First-principles data

With PBEsol, we obtain for BaCa2I2Br4 [C2] an atomic volume of 38.0 A^3/atom.

With PBEsol, we obtain for half-Heusler niobium iron antimonide ((001) biaxial strain, ε = -1%) an atomic volume of 16.8 A^3/atom.

Calculations on LaWN2 [P4/mmm] with vdW-DF-C09 yield an atomic volume of 14.1 A^3/atom.

Calculations on SrNiAgZn2 [Cmcm] with MACE-MPA-0 (machine-learned potential) yield an atomic volume of 20.5 A^3/atom.

Calculations on CdZn4SeTe4 [R3m] with PBEsol yield an atomic volume of 28.0 A^3/atom.

Calculations on MgHf2Au3 [P4/mmm] (under 2.5 GPa pressure) with PET-OMat-S (machine-learned potential) yield an atomic volume of 18.6 A^3/atom.

With r2SCAN, we obtain for CdZn2Se3 [Imm2] (under 2 GPa pressure) an atomic volume of 23.8 A^3/atom.

With SCAN+rVV10, we obtain for monoclinic arsenic(III) telluride an atomic volume of 28.6 A^3/atom. When it is measured, the volume is 28.35 Å³/atom (300 K, diffraction).